PBEsol predicts that GeSiO4 (C2221) has a mean atomic volume of 14.6 Å³/atom.

PBEsol gives cubic cadmium(II) oxide (F$\bar{4}$3m) (under biaxial strain of -2% in the (110) plane) a ΔE vs. the undeformed cell of 4.207 meV per atom and an average of the two in-plane principal stresses (tension taken as positive) of -1.915 GPa.

LAK gives TiMoCSi (R3m) a theoretical energy band gap of 0.00 eV.

MEAM (force field) predicts that cubic cobalt metal (Fm$\bar{3}$m) (initial structure: Fmmm) has an E − E$_{bcc}$ of -43.68 meV per atom.

PBE predicts that tetragonal Ni$_{2}$CeSiGe (I4mm) ([001], [110] shear strain component = +2.25%) has a mean NN distance of 2.480 Å, a shortest Ni–neighbor distance in the first coordination shell of 2.313 Å and a maximum first-shell Ni–neighbour separation r$_{max}$ of 2.400 Å.

r2SCAN gives trigonal AlBN$_{2}$ (P3m1) a direction-averaged hole mass m$_{h}$ (harmonic mean) of 0.811 m_0.

PBEsol predicts that rhombohedral InScO$_{3}$ (R$\bar{3}$) (under biaxial strain of +1% in the (0001) plane) has an ε(0) of 14.2.

PET-OMat-S (machine-learned potential) gives ZnS (P3m1) a mean atomic volume of 20.2 Å³/atom. In experiments on ZnS (16-layer polytype, P63mc), the volume is 19.78 Å³/atom (diffraction).

PBEsol gives La2Co2AlAs (P4mm) (+0.5% biaxial strain in the (001) plane) a DOS near E$_{F}$ (about ±0.2 eV) of 0.677 states/eV per atom, a spin polarization ratio near the Fermi energy of 16.69 % and a largest atomic spin magnetic moment of 0.622 μB.

PET-MAD-S 1.6 (machine-learned potential) gives tetragonal SnZrPb$_{2}$O$_{6}$ (P4mm) (under biaxial strain of +0.5% in the (110) plane) a mean atomic volume of 14.3 Å³/atom.

PBEsol gives a two-dimensional (2D) nanosheet of GeSb$_{2}$Se$_{2}$Te$_{2}$ a cell parameter a of 4.054 Å, a mean NN distance of 2.839 Å, a thickness between the outermost atoms of 10.61 Å, a shortest Ge–neighbor distance in the first coordination shell of 2.633 Å and a maximum first-shell Ge–neighbour separation r$_{max}$ of 2.633 Å.

r2SCAN gives hexagonal ZrTa$_{2}$N$_{3}$ (P$\bar{6}$2m) a mean atomic volume of 11.8 Å³/atom.

SCAN predicts that hexagonal AlAg (P$\bar{6}$m2) (ε$_{biax}$ = +1.6% in the (0001) plane, all other strains zero) has a DOS near E$_{F}$ (about ±0.2 eV) of 0.254 states/eV per atom, a ⟨v$_{F}$⟩ of 9.811 10⁵ m/s, a ΔE vs. the undeformed cell of 5.692 meV per atom and an average of the two in-plane principal stresses (tension taken as positive) of 3.546 GPa.

PBEsol gives orthorhombic V$_{2}$TaNbSi$_{4}$ (Pmmm) a mean atomic volume of 14.1 Å³/atom.

HSE06@PBE gives tetragonal GeHfO$_{3}$ (I4/m) a theoretical energy band gap of 3.01 eV.

r²SCANh gives monoclinic SnNiLa$_{2}$O$_{6}$ (P2$_{1}$/c) (under biaxial strain of +1% in the (001) plane) a theoretical energy band gap of 4.00 eV.